Computed values

Q: What does r2SCAN+rVV10 give for cubic TaSi2 (space group Fm-3m)?
A: The volume per atom is 18.1 Å^3/atom.
In the lab, TaSi2 (P6422) shows a volume of 14.47 Å³/atom (diffraction).

Task: estimate the DFT (r2SCAN) result for hexagonal GaAs (space group P63/mmc).
Answer: volume per atom 19.1 Å^3/atom
Measurements on GaAs (F-43m) find a volume of 22.59 Å³/atom (diffraction).

Q: What does MACE-MPA-0+D3(BJ) (machine-learned potential) give for orthorhombic NaAuClI (space group Pmm2)?
A: The volume per atom is 27.0 Å^3/atom.

Q: What does DFT-PBE give for monoclinic MgCdZn2O4 (space group Pm) (-1.6% biaxial strain in the (001) plane)?
A: The volume per atom is 13.2 Å^3/atom.

Task: estimate the HSE06@PBE result for cubic Y3TlZnP4 (space group P-43m) (+0.8% biaxial strain in the (001) plane).
Answer: calculated direct band gap 2.232 eV

Q: What does DFT-PBE give for trigonal BaCd2P2 (space group P-3m1) (on the lattice of BaCd2As2)?
A: The Hill shear modulus is 26.36 GPa, the VRH-averaged elastic modulus E is 62.99 GPa, the elastic constant C11 is 71.56 GPa, the elastic constant C12 is 13.00 GPa and the elastic constant C13 is 17.54 GPa.

Task: estimate the DFT-PBEsol result for HfTiSn2O8 (space group P3m1).
Answer: volume per atom 28.3 Å^3/atom

Q: What does revTPSS give for cubic Ca3Ga (space group Fm-3m)?
A: The E_f is -0.10 eV per atom.